Calculated properties

## zinc-blende CuCl (F-43m), uniaxial [001] strain of +1%
GFN1-xTB (tight binding) results
atomic volume: 20.9 A^3/atom
experiment: unstrained CuCl (F-43m): volume 19.90 Å³/atom (diffraction)

## TlSe-type In0.5Ga0.5Se (I4/mcm), ε_biax = -3% in the (100) plane
r²SCAN results
atomic volume: 25.2 A^3/atom

## AlIn2Lu (P4/mmm)
GGA-PBE results
atomic volume: 22.4 A^3/atom

## Cd4Sc (I4/m), uniaxial [001] strain of -1%
GGA-PBEsol results
atomic volume: 20.5 A^3/atom

## wurtzite GaSb (P63mc), ε_biax = +3.6% in the (0001) plane
GGA-PBE results
atomic volume: 31.8 A^3/atom

## Ag4Na4SeSTe2 (I4mm), ε_biax = +2.4% in the (001) plane
r²SCAN results
atomic volume: 23.7 A^3/atom

## Cu2MgTe2 (P-4m2)
LDA results
atomic volume: 22.4 A^3/atom

## NiCo4Rh (P3m1)
GGA-PBEsol results
atomic volume: 11.1 A^3/atom

## Rh (Fm-3m), at 3 GPa
GFN1-xTB (tight binding) results
atomic volume: 14.0 A^3/atom
experiment: Rh (Fm-3m) at ambient pressure: volume 13.75 Å³/atom (diffraction)

## NbTiO4 (P-4m2), pressurized to 6 GPa
GGA-PBEsol results
atomic volume: 9.7 A^3/atom

## A15 Ta3Sb
SevenNet-l3i5 (machine-learned potential) results
atomic volume: 18.6 A^3/atom
experiment: volume 18.24 Å³/atom (diffraction)

## Nb6CP5 (P2/m), pressurized to 6 GPa
GGA-PBEsol results
atomic volume: 14.7 A^3/atom

## Pb4Pt (P4/nbm), pressurized to 4.5 GPa
GGA-PBEsol results
atomic volume: 24.9 A^3/atom
experiment: Pb4Pt (P4/nbm) at ambient pressure: volume 26.55 Å³/atom (diffraction)

## TiSiC2 (P3m1), +1% biaxial strain in the (0001) plane
r²SCAN results
atomic volume: 11.8 A^3/atom

## Zn2SnSiO6 (R3), -1.2% biaxial strain in the (0001) plane
rigid-ion Morse (force field) results
atomic volume: 10.0 A^3/atom

## ordered In0.5Al0.5P (P-4m2)
RPBE results
atomic volume: 24.1 A^3/atom